DFT (PBEsol) gives calcium iridium silicide (CaIrSi3) (space group I4mm) a density of states within about 0.2 eV of the Fermi level of 0.374 states/eV per atom, a shear modulus (Hill average) of 46.56 GPa, a Young's modulus (Hill average) of 123.7 GPa, an elastic constant C11 of 157.7 GPa, an elastic constant C12 of 87.84 GPa and an elastic constant C13 of 97.42 GPa.
DFT-LDA gives breithauptite (NiSb) (space group P63/mmc) a density of states within about 0.2 eV of the Fermi level of 0.475 states/eV per atom and a mean Fermi velocity of 6.419 10⁵ m/s.
DFT (PBEsol) predicts that α-ditantalum carbide (under 6 GPa) has a density of states within about 0.2 eV of the Fermi level of 0.238 states/eV per atom, a shear modulus (Hill average) of 158.1 GPa, a Young's modulus (Hill average) of 403.1 GPa, an elastic constant C11 of 529.3 GPa, an elastic constant C12 of 187.4 GPa and an elastic constant C13 of 170.5 GPa.
WC predicts that CsCl-type LaIn (space group Pm-3m) has a density of states within about 0.2 eV of the Fermi level of 0.602 states/eV per atom and a mean Fermi velocity of 3.295 10⁵ m/s.
DFT (PBE) gives Ge2SiC (space group P-4m2) a density of states within about 0.2 eV of the Fermi level of 0.066 states/eV per atom.
DFT (PBE) predicts that auricupride (AuCu3) has a density of states within about 0.2 eV of the Fermi level of 0.299 states/eV per atom.
DFT (PBEsol) predicts that the Ni-Cu-Sn compound NiCuSn2 (space group P-3m1) (in the unit cell of AuCuSn2) has a density of states within about 0.2 eV of the Fermi level of 0.522 states/eV per atom, a mean Fermi velocity of 7.012 10⁵ m/s, a Drude plasma energy (mean over directions) of 6.191 eV, a Drude plasma energy (in the basal plane) of 6.730 eV, a Drude plasma energy (along c) of 4.940 eV and a resistivity times mean free path, ρλ (mean over directions) of 10.35 10⁻¹⁶ Ω m².
LAK predicts that ScCu2Si2 (space group I4/mmm) has a density of states within about 0.2 eV of the Fermi level of 0.199 states/eV per atom.
AM05 predicts that PtAg (space group R-3m) (on the lattice of PtCu) has a density of states within about 0.2 eV of the Fermi level of 0.366 states/eV per atom and a mean Fermi velocity of 8.506 10⁵ m/s.
DFT (PBEsol) predicts that B2 MgAu (space group Pm-3m) has a density of states within about 0.2 eV of the Fermi level of 0.272 states/eV per atom, a mean Fermi velocity of 13.03 10⁵ m/s, a Drude plasma energy (mean over directions) of 8.813 eV and a resistivity times mean free path, ρλ (mean over directions) of 8.758 10⁻¹⁶ Ω m².
r2SCAN+SOC gives WSiAs (space group P4/nmm) (in the unit cell of NbSiAs) a density of states within about 0.2 eV of the Fermi level of 0.505 states/eV per atom.
PBE+D3 gives body-centered tetragonal indium metal (ε_[100] = -1.2%, uniaxial) a density of states within about 0.2 eV of the Fermi level of 0.452 states/eV per atom, a mean Fermi velocity of 14.66 10⁵ m/s, a Drude plasma energy (mean over directions) of 10.47 eV and a resistivity times mean free path, ρλ (mean over directions) of 7.188 10⁻¹⁶ Ω m². Experiment gives unstrained In (I4/mmm) a plasma energy of 10.9 eV (unrestricted Drude plus two-Lorentz fit).
PBE+SOC predicts that the Ir-Sn compound IrSn2 (space group Fm-3m) has a density of states within about 0.2 eV of the Fermi level of 0.429 states/eV per atom.
DFT (PBEsol) predicts that vanadium(II) selenide (space group P63/mmc) (remark: not the ground state) has a density of states within about 0.2 eV of the Fermi level of 1.009 states/eV per atom, a mean Fermi velocity of 2.511 10⁵ m/s, a spin polarisation near the Fermi level of 43.31 % and a largest spin moment on one atom of 1.693 μB.
DFT-LDA gives TaNb2N3 (space group P-62m) (remark: doubtful) a density of states within about 0.2 eV of the Fermi level of 0.091 states/eV per atom.
r2SCAN+SOC gives TaSiC2 (space group P-4m2) a density of states within about 0.2 eV of the Fermi level of 0.218 states/eV per atom.
DFT (r2SCAN) gives AlB2-type magnesium diboride a density of states within about 0.2 eV of the Fermi level of 0.218 states/eV per atom, a mean Fermi velocity of 8.775 10⁵ m/s, a Drude plasma energy (mean over directions) of 7.088 eV, a Drude plasma energy (in the basal plane) of 7.251 eV, a Drude plasma energy (along c) of 6.749 eV and a resistivity times mean free path, ρλ (mean over directions) of 9.305 10⁻¹⁶ Ω m². In the lab, it shows a plasma energy of 6.3 eV (in the basal plane, 295 K, ellipsometry and reflectivity) and a plasma energy of 6.3 eV (roughly, along c, from the spectral weight below 1.7 eV, at room temperature, by ellipsometry and reflectivity, on a single crystal).
LAK predicts that WCu (space group P4/nmm) has a density of states within about 0.2 eV of the Fermi level of 0.444 states/eV per atom and a mean Fermi velocity of 4.384 10⁵ m/s.
DFT (PBE) gives TiMo (space group P21/m) a density of states within about 0.2 eV of the Fermi level of 1.132 states/eV per atom and a mean Fermi velocity of 3.296 10⁵ m/s.
DFT (r2SCAN) gives dhcp metallic silver (under 2.5 GPa) a density of states within about 0.2 eV of the Fermi level of 0.262 states/eV per atom, a mean Fermi velocity of 14.24 10⁵ m/s, a Drude plasma energy (mean over directions) of 9.215 eV, a Drude plasma energy (in the basal plane) of 9.171 eV, a Drude plasma energy (along c) of 9.302 eV and a resistivity times mean free path, ρλ (mean over directions) of 8.527 10⁻¹⁶ Ω m². Experimentally, Ag (Fm-3m) at ambient pressure has a plasma energy of 9.2 eV (Drude plasma energy) and a plasma energy of 9 eV.
DFT (PBE) predicts that NbMoCSi (space group P3m1) (on the lattice of WMoCSi) has a density of states within about 0.2 eV of the Fermi level of 0.705 states/eV per atom and a mean Fermi velocity of 2.705 10⁵ m/s.
DFT-LDA gives Heusler ScPd2Al a density of states within about 0.2 eV of the Fermi level of 0.467 states/eV per atom and a mean Fermi velocity of 6.356 10⁵ m/s.
DFT (r2SCAN) gives niobium vanadium nitride (Nb3VN4) (space group P-6m2) a density of states within about 0.2 eV of the Fermi level of 0.233 states/eV per atom.
DFT (PBEsol) gives In2NAs (space group P-4m2) a density of states within about 0.2 eV of the Fermi level of 0.152 states/eV per atom, a shear modulus (Hill average) of 26.10 GPa, a Young's modulus (Hill average) of 70.87 GPa, an elastic constant C11 of 117.9 GPa, an elastic constant C12 of 63.72 GPa and an elastic constant C13 of 70.14 GPa.
DFT (PBE) gives the Ni-Ag-Cu compound NiAgCu2 (space group I4/mmm) (remark: doubtful) a density of states within about 0.2 eV of the Fermi level of 0.460 states/eV per atom.
TPSS predicts that niobium ruthenium nitride (NbRuN) (space group P4/nmm) has a density of states within about 0.2 eV of the Fermi level of 0.662 states/eV per atom.
DFT (PBEsol) gives gamma-MoC (space group P-6m2) a density of states within about 0.2 eV of the Fermi level of 0.208 states/eV per atom, a mean Fermi velocity of 5.781 10⁵ m/s, a Drude plasma energy (mean over directions) of 4.294 eV, a Drude plasma energy (in the basal plane) of 4.451 eV, a Drude plasma energy (along c) of 3.961 eV and a resistivity times mean free path, ρλ (mean over directions) of 16.10 10⁻¹⁶ Ω m².
DFT-LDA gives the Ti-Cu-Al compound TiCuAl (space group I4mm) a density of states within about 0.2 eV of the Fermi level of 0.744 states/eV per atom, a mean Fermi velocity of 2.959 10⁵ m/s, a shear modulus (Hill average) of 70.57 GPa, a Young's modulus (Hill average) of 182.0 GPa, a Poisson's ratio (Hill average) of 0.289 and a longitudinal speed of sound in a polycrystal of 6.514 km/s.
DFT (r2SCAN) predicts that calcium copper phosphide (CaCuP) (space group P63/mmc) (remark: doubtful) has a density of states within about 0.2 eV of the Fermi level of 0.051 states/eV per atom.
DFT-LDA predicts that B1 lanthanum monophosphide (under 2 GPa) has a density of states within about 0.2 eV of the Fermi level of 0.145 states/eV per atom.
vdW-DF2 predicts that platinum (space group Fm-3m) has a density of states within about 0.2 eV of the Fermi level of 2.196 states/eV per atom, a mean Fermi velocity of 3.468 10⁵ m/s, a shear modulus (Hill average) of 31.09 GPa, a Young's modulus (Hill average) of 87.87 GPa, an elastic constant C11 of 192.0 GPa and an elastic constant C12 of 156.8 GPa. As measured, it has a shear modulus of 64 GPa (approximate, sample dependent), a Young's modulus of 168 GPa (isotropic), a C11 of 347 GPa (cubic, single crystal, 298 K) and a C12 of 251 GPa (fcc).
DFT (PBE) predicts that the Ti-Ta-Cu compound TiTaCu2 (space group Pmmm) (in the unit cell of TiTaAl2) has a density of states within about 0.2 eV of the Fermi level of 1.153 states/eV per atom and a mean Fermi velocity of 3.530 10⁵ m/s.